Simulation summary

PBEsol run on CdHg4ZnS6 in Cm finished: E_f = -0.4 eV/atom
MS-B86bl run on NbB2 in P63/mmc finished: E_f = -0.7 eV/atom [experiment: NbB2 (P6/mmm): formation enthalpy -180 kJ/mol, or -0.622 eV per atom (give or take 0.016, one of five measurements, from −0.60 to −0.85 eV, at 298 K)]
HSE06+D3(BJ) run on NbPtS2TeSe in P1 (remark: doubtful: it includes the strain energy of another functional's geometry) finished: E_f = -0.6 eV/atom
LDA run on In3GaAlAsSb4 in Pm (remark: doubtful: it includes the strain energy of another functional's geometry) finished: E_f = -0.1 eV/atom